DFT results

Compound; Symmetry; System; Method; Result; measured
Al2B3N5; Cm; -; PBEsol; "lattice parameter a 9.085 Å; b 2.751 Å; cell length c 6.859 Å"; -
AuCuSb2; P-3m1; Pt substituting for Cu, 1 in 9; PBEsol; "lattice parameter a 4.286 Å; cell length c 5.290 Å; doped-site bond distance d_avg, averaged over the 8 nearest neighbours 2.759 Å; relative change in mean atomic volume 0.628 %"; -
SrTiO3; Pm; -; PBEsol; "lattice parameter a 3.890 Å; b 3.890 Å; cell length c 3.904 Å"; -
Ti2AlC MAX phase; P6_3/mmc; -; PBE; "lattice parameter a 3.067 Å; cell length c 13.73 Å"; a = 3.063, c = 13.645 Å (powder, X-ray diffraction)
Sn4SSeTe2; P2/m; at a (001) biaxial strain of -1.5%, indices referred to the ordered structure's axes; PBE; "lattice parameter a 7.412 Å; b 4.297 Å; cell length c 7.682 Å"; -
Sc2InAlN4; C2/m; -; PBE; "lattice parameter a 10.35 Å; b 3.180 Å; cell length c 5.527 Å; D_calc 5.344 g/cc; mean nearest-neighbor separation 2.176 Å; lattice angle β of the conventional cell 100.6 deg"; -
Ta2NbN3; Amm2; -; r²SCAN; "lattice parameter a 2.885 Å; b 2.944 Å; cell length c 15.30 Å"; -
LiCdPO4; C2; +1.6% biaxial strain in the (110) plane; PBE; "lattice parameter a 7.002 Å; b 7.728 Å; cell length c 5.033 Å"; -
Fe3Pt2Pd3Ni4; P2/m; Mn replacing Pt, 1 of 4 replaced; PBEsol; "lattice parameter a 5.246 Å; b 3.656 Å; cell length c 8.276 Å; doped-site bond distance d_avg, averaged over the 12 nearest neighbours 2.595 Å; relative change in mean atomic volume -0.915 %"; -
rock-salt zinc(II) oxide; Fm-3m; Cr replacing Zn, 1 of 16 replaced; PBE; "lattice parameter a 4.352 Å; doped-site bond distance d_avg, averaged over the 6 nearest neighbours 2.054 Å; relative change in mean atomic volume 0.995 %"; -
HfC (hafnium monocarbide); I4/mmm; P replacing C, doped with 25% phosphorus and biaxially strained by +1% in the (001) plane; PBEsol; "lattice parameter a 3.289 Å; cell length c 4.781 Å; doped-site bond distance d_avg, averaged over the 6 nearest neighbours 2.390 Å; relative change in mean atomic volume 4.076 %"; -
CdZn5; P-6m2; Al replacing Zn (site 3 of 3), 1 of 20 replaced; r²SCAN; "lattice parameter a 2.855 Å; cell length c 13.34 Å; doped-site bond distance d_avg, averaged over the 12 nearest neighbours 2.774 Å; relative change in mean atomic volume 0.700 %"; -
GaB2P3; P3m1; Se substituting for P (next to 1 B), 1 in 12; PBEsol; "lattice parameter a 3.386 Å; cell length c 8.596 Å; mean dopant–nearest-neighbour distance 2.104 Å; relative change in mean atomic volume 0.677 %"; -
ordered In0.75Ga0.25P; Amm2; -; PBEsol; "lattice parameter a 4.076 Å; b 8.162 Å; cell length c 11.55 Å; D_calc 4.649 g/cc; mean nearest-neighbor separation 2.453 Å; mean bond length at the P site for 4-fold coordination 2.500 Å"; -
ordered Sc0.75Ga0.25N; R-3m; C replacing N (next to 3 Ga and 3 Sc), 1 of 16 replaced; r²SCAN; "lattice parameter a 3.159 Å; cell length c 30.43 Å; doped-site bond distance d_avg, averaged over the 6 nearest neighbours 2.197 Å; relative change in mean atomic volume 0.838 %"; -
NbWSi4; C2/m; -; PBE; "lattice parameter a 8.667 Å; b 3.257 Å; cell length c 6.515 Å; lattice angle β of the conventional cell 112.0 deg"; -
Ba2HfZrO6; P4/mmm; -; PBE; "lattice parameter a 5.966 Å; cell length c 4.218 Å"; -
ordered CdSe0.5Te0.5; P3m1; -; PBE; "lattice parameter a 4.532 Å; cell length c 7.418 Å; D_calc 5.429 g/cc; mean nearest-neighbor separation 2.734 Å; closest atom–atom distance 2.687 Å"; -
Fe7Co4Ni3; P4/mmm; -; PBEsol; "lattice parameter a 2.854 Å; cell length c 18.90 Å"; -
rock-salt sodium fluoride; -; Ag replacing Na, 1 of 16 replaced; PBEsol; "lattice parameter a 4.668 Å; doped-site bond distance d_avg, averaged over the 6 nearest neighbours 2.415 Å; relative change in mean atomic volume 1.454 %"; -
Al2O3; R3m; -; PBE; "lattice parameter a 3.035 Å; cell length c 17.50 Å"; -
ordered In0.75Ga0.25N; Cm; biaxially strained by +1.2% in the (001) plane ({10-11} in parent hexagonal indices); PBE; "lattice parameter a 12.81 Å; b 3.526 Å; cell length c 6.024 Å"; -
Sc6MgCdC2; Fm-3m; -; PBEsol; lattice parameter a 9.090 Å; -
Sc2AlN3; C2/c; -; PBEsol; "lattice parameter a 5.309 Å; b 9.282 Å; cell length c 5.316 Å; D_calc 4.257 g/cc; mean nearest-neighbor separation 2.125 Å; lattice angle β of the conventional cell 108.8 deg"; -